Computed values

Ca5(PO4)3F (pentacalcium fluoride triphosphate) (space group P63/m); r²SCAN+D4; lattice constant a: 9.331 Å; lattice constant c: 6.851 Å; vs experiment: a = 9.368, c = 6.884 Å (fluorapatite, 298 K, X-ray diffraction)
PbCuAsS3 (space group Pmn21); r²SCAN+rVV10; cohesive energy: 3.65 eV per atom
hafnium tin carbide MAX phase (space group P63/mmc); revPBE+D3; formation energy: -0.84 eV per atom
Bi2Ga4O9 (space group Pbam); r2SCAN meta-GGA; isotropic shear modulus: 57.2 GPa; isotropic Poisson's ratio: 0.264; elastic constant C11: 138 GPa; elastic constant C12: 74.4 GPa; elastic constant C13: 59.5 GPa; elastic constant C33: 223 GPa
Co3Al2Si3O12 (space group Ia-3d); DFT (PBEsol); spin moment of Co: 2.53 μB
rock-salt muriate of potash; B3LYP; TO phonon at Γ: 127 cm⁻¹; vs experiment: zone-centre TO phonon 142 cm⁻¹ (infrared reflectivity oscillator fit)
CuSe3Br (space group Pmna); r²SCAN+D3; volume: 25.0 Å³ per atom; vs experiment: volume 24.80 Å³/atom (diffraction)
alpha-caesium chloride (space group Pm-3m); PBE0; formation energy: -2.08 eV per atom; vs experiment: formation enthalpy -442.8 kJ/mol (298 K)
MnGa4 (space group Im-3m); HSE06 hybrid DFT; formation energy: 0.01 eV per atom
W10O29 (space group P2/m); RPBE; volume: 14.5 Å³ per atom; vs experiment: volume 13.67 Å³/atom (diffraction)
Nd3Ni13B2 (space group P6/mmm); vdW-DF3-opt2; volume: 13.0 Å³ per atom; vs experiment: volume 13.14 Å³/atom (diffraction)
UAs2 (uranium diarsenide) (space group P4/nmm); r²SCAN+D3; formation energy: -0.88 eV per atom; vs experiment: formation enthalpy -251 kJ/mol (298 K)
Na3WO4Cl (space group P4/nmm); r2SCAN meta-GGA; calculated band gap: 5.29 eV
mcconnellite (copper(I) chromite); rev-vdW-DF2; elastic constant C33: 469 GPa; elastic constant C44: 32.1 GPa; elastic constant C66: 59.0 GPa; vs experiment: C33 470 GPa (experimental value quoted from Aktas et al.)
fluorite-type strontium difluoride; HSEsol; electronic permittivity: 2.14; vs experiment: electronic permittivity 2.07 (on a single crystal)
YRh2 (space group Fd-3m); BEEF-vdW; volume: 18.2 Å³ per atom; vs experiment: volume 17.29 Å³/atom (diffraction)
erbium ferrite orthoferrite; B3LYP; formation energy: -2.87 eV per atom; vs experiment: formation enthalpy -1400 kJ/mol (298.15 K, solid-state electrochemical cells and DSC)
kagome Fe3Sn2 (space group R-3m); BEEF-vdW; spin moment of Fe: 2.31 μB; vs experiment: ordered moment 2.02 μB (rhombohedral, for Fe, 4.2 K)
Mn4Nb2O9 (space group P-3c1); HSEsol; calculated band gap: 3.48 eV
BaV6O11 (space group P63/mmc); HSE06+D3; lattice constant a: 5.789 Å; lattice constant c: 13.151 Å
CsCl-type ScRu; r²SCANh; lattice constant a: 3.187 Å; vs experiment: a = 3.203 Å (diffraction)
Ti2CS (space group P63/mmc); DFT (PBEsol); longitudinal speed of sound: 9.02 km/s; transverse speed of sound: 5.50 km/s; Debye temperature: 786 K; vs experiment: longitudinal speed of sound 8180 m/s (polycrystal), transverse speed of sound 5.2 km/s (hexagonal 211 MAX phase, ceramic, 300 K, ultrasonic echo-pulse), Debye temperature 611 K (211 MAX phase, calorimetric)
RbY(TeO3)2 (space group Pnma); revPBE+D3; lattice constant a: 13.611 Å; lattice constant b: 6.120 Å; lattice constant c: 8.629 Å; vs experiment: a = 13.728, b = 6.041, c = 8.632 Å (298 K, diffraction, on the paper's own axes)
Pb2NbO2(SeO3)2Cl (space group P21); rev-vdW-DF2; lattice constant a: 8.522 Å; lattice constant b: 5.442 Å; lattice constant c: 10.752 Å; cell angle β: 111.49 degrees
Ag2PdO2 (space group Immm); DFT (PBE); volume: 14.3 Å³ per atom; vs experiment: volume 13.56 Å³/atom (diffraction)
LiBa4Ga5Se12 (space group P-421c), on the r2SCAN+rVV10 structure; PBE0; calculated least direct gap: 3.60 eV
antifluorite dirubidium oxide (space group Fm-3m); BLYP; volume: 28.5 Å³ per atom; vs experiment: volume 25.52 Å³/atom (diffraction)
spinel MnCr2S4 (space group Fd-3m); AM05; volume: 17.2 Å³ per atom; vs experiment: volume 18.45 Å³/atom (diffraction)
NaBaP3O9 (space group P212121), on the r2SCAN structure; PBE0; calculated band gap: 8.22 eV
GdRh2 (space group Fd-3m); DFT (PBEsol); formation energy: -0.71 eV per atom; vs experiment: formation enthalpy -196 kJ/mol (give or take 0.017, by direct synthesis calorimetry)
Ni2MnIn (space group Fm-3m); r2SCAN meta-GGA; spin moment of Ni: 0.56 μB; spin moment of Mn: 3.87 μB; vs experiment: ordered moment 0.34 μB (for Ni, 15 K, XMCD), ordered moment 3.7 μB (for Mn, 15 K, XMCD)
quartz-type germanium oxide; PBE+D3; lattice constant a: 4.993 Å; lattice constant c: 5.724 Å; vs experiment: a = 4.987, c = 5.652 Å (alpha-quartz type, 300 K, diffraction)